Calculated properties

* HgTlCl, (100) film, about 9 Å thick (on the ordered crystal's own axes), with I for the outermost Cl: HISS theoretical minimum direct band gap 1.877 eV
* RbY$_2$TlS$_4$ (P$\bar{6}$m2, hexagonal), (11$\bar{2}$0) facet, 4.0-Å-thick slab: DFT-r2SCAN theoretical minimum direct band gap 3.245 eV
* ScBi$_3$Se$_6$ (P2$_1$/m, monoclinic), (010) facet, 4.0-Å-thick slab: HISS+SOC theoretical minimum direct band gap 1.710 eV
* ordered ZnS$_{0.2}$Se$_{0.4}$Te$_{0.4}$ (I$\bar{4}$m2, tetragonal): DFT (LDA) theoretical minimum direct band gap 0.968 eV
* AcTlSe2 (R-3m), (11-20) surface, 13.5 Å film: BEEF-vdW theoretical minimum direct band gap 1.660 eV
* InAl2PSb2 (P3m1), (11-20) surface, 10.7 Å film: DFT-r2SCAN theoretical minimum direct band gap 1.179 eV
* Cs$_2$Zn$_2$STe$_2$ (C2/m, monoclinic), (010) facet, 11.0-Å-thick slab: HSEsol theoretical minimum direct band gap 2.818 eV
* Rb$_2$SiH$_5$F (I4mm, tetragonal), (100) facet, 5.7-Å-thick slab: DFT-HSE06 theoretical minimum direct band gap 3.599 eV
* Al2GaPAs2 (Imm2), (010) surface, 17.8 Å film: DFT-PBEsol theoretical minimum direct band gap 1.462 eV
* ordered Cd$_{0.8}$Zn$_{0.2}$S$_{0.6}$Se$_{0.4}$ (Cm, monoclinic), (010) facet, 8.2-Å-thick slab: HSE03 theoretical minimum direct band gap 2.409 eV
* MgCu$_2$SiSSe$_3$ (Cm, monoclinic), (010) facet, 4.0-Å-thick slab: DFT-HSE06 theoretical minimum direct band gap 3.372 eV
* Bi$_3$SbTe$_6$ (P2$_1$/m, monoclinic), (010) facet, 4.3-Å-thick slab: DFT-HSE06 theoretical minimum direct band gap 1.720 eV
* NaF$_3$ (R$\bar{3}$m, rhombohedral), (11$\bar{2}$0) facet, 7.4-Å-thick slab: vdW-DF2 theoretical minimum direct band gap 1.533 eV
* TlSbF6 (C2/m), (100) surface, 11.4 Å film: DFT-HSE06 theoretical minimum direct band gap 5.442 eV
* SrAl$_2$Te$_4$ (P4/nbm, tetragonal): DFT-HSE06 theoretical minimum direct band gap 2.184 eV
* KCuCl2 (R-3m), (10-10) surface, 9.8 Å film: DFT-HSE06 theoretical minimum direct band gap 2.460 eV
* Sc4TiO4Se4 (C2/m), (110) surface, 10.1 Å film: DFT-r2SCAN theoretical minimum direct band gap 0.743 eV
* BeCdSe$_2$ (Pmc2$_1$, orthorhombic), (010) facet, 7.0-Å-thick slab: DFT-PBEsol theoretical minimum direct band gap 1.941 eV
* Mg2TaN3, (100) film, about 10 Å thick ({11-20} on the underlying hexagonal axes), with Zn for the outermost Mg: DFT-HSE06 theoretical minimum direct band gap 3.905 eV
* HfZrO4 (I41/amd), (110) surface, 3.6 Å film: N12 theoretical minimum direct band gap 3.624 eV
* Na$_2$TiO$_3$, (001)-cut slab, ≈8 Å thick, Na → Li substitution at the outermost Na sites: HSEsol theoretical minimum direct band gap 5.250 eV
* Cd3S2Se (Fdd2), (010) surface, 12.5 Å film: DFT-r2SCAN theoretical minimum direct band gap 1.811 eV
* KNa2VSe4, (100) film, about 11 Å thick (on the ordered crystal's own axes): DFT (LDA) theoretical minimum direct band gap 0.866 eV
* BeZnSe2 (Pmc21), (010) surface, 13.2 Å film: TASK theoretical minimum direct band gap 3.892 eV
* CdZn4Se2Te3 (Cm), (010) surface, 8.5 Å film: HISS theoretical minimum direct band gap 2.900 eV
* diamond cubic Si: HISS theoretical minimum direct band gap 3.714 eV [experiment: smallest direct gap = 3.4 eV (diamond, approximate)]
* RaAg$_2$SnSe$_4$ (I222, orthorhombic), (100) facet, 10.5-Å-thick slab: HISS (remark: doubtful: the cells may differ in a second way, such as a distortion that only some of them made, so their differences needn't come from the stated change) theoretical minimum direct band gap 1.919 eV
* AgSbS$_2$ (Pnma, orthorhombic), (100) facet, 9.3-Å-thick slab: DFT-HSE06 theoretical minimum direct band gap 1.655 eV [experiment: bulk AgSbS2 (miargyrite, monoclinic, Cc): band gap = 1.72 eV (powder, diffuse reflectance spectroscopy)]
* Ga2AlAsSe3 (Cm), (010) surface, 3.9 Å film: HSE12 theoretical minimum direct band gap 3.783 eV
* Sr$_2$V$_2$O$_7$, (110)-cut slab, thickness ≈ 12 Å, indices referred to the ordered cell: DFT-HSE06 theoretical minimum direct band gap 5.005 eV
* Pb2CdTe3 (P-3m1), (11-20) surface, 11.1 Å film: N12-SX theoretical minimum direct band gap 1.314 eV
* PbSn5Te6 (C2/m), (010) surface, 20.1 Å film: SCAN+rVV10 (remark: doubtful: the gap is so narrow that the bands may be crossed or inverted) theoretical minimum direct band gap 0.176 eV